Simulation summary

Task: estimate the MVS result for MgAlInGeO6 (R3, rhombohedral) (remark: doubtful).
Answer: harmonic average of the effective mass of holes over crystal directions 1.926 m_e

Task: estimate the r²SCAN result for Li3SbO4 (C2/m).
Answer: atomic volume 9.4 Å3/atom
Experimentally, Li3SbO4 (P2/c) has a volume of 9.49 Å³/atom (293 K, diffraction).

Q: What does HSE06 give for SrMoAsO2 (P4/mmm, tetragonal)?
A: The average DOS within approximately ±0.2 eV of the Fermi level is 0.221 states/eV per atom.

Q: What does LDA give for Mg2FeH6 (Fm-3m, cubic)?
A: The strong optical absorption onset E_onset at 10 μm⁻¹ is 3.141 eV, the reflectivity at 589 nm is 21.57 %, the n at 589 nm is 2.735, the absorption index k at 589 nm is 0.002, the n at 193 nm is 2.751 and the absorption index k at 193 nm is 1.378.

Task: estimate the PET-OMat-S (machine-learned potential) result for Mg6S2SeTe3 (P3m1, trigonal).
Answer: G_VRH 13.86 GPa, isotropic Young's modulus in the Voigt–Reuss–Hill (VRH) scheme 37.25 GPa, elastic stiffness c11 61.91 GPa, elastic stiffness c12 29.41 GPa, elastic stiffness c13 25.63 GPa and elastic stiffness c33 72.20 GPa

Task: estimate the PBEsol+SOC result for U2NiZnSn2 (P-6m2, hexagonal).
Answer: magnetization M 0.68 Bohr magnetons per atom

Q: What does PBEsol give for Mn2Fe3Ni2 (I4mm, tetragonal) (-3% biaxial strain in the (110) plane) (remark: doubtful)?
A: The lattice parameter a is 2.432 angstrom, the cell length c is 23.86 angstrom, the D_calc is 9.305 g/cc, the avg. NN distance rNN is 2.373 angstrom, the shortest bond length from Ni to its first coordination sphere is 2.395 angstrom and the longest Ni–X distance (X = first-shell neighbor) is 2.484 angstrom.

Task: estimate the MS-B86bl result for Al2IrCrO8 (Cmmm, orthorhombic).
Answer: magnetization M 0.21 Bohr magnetons per atom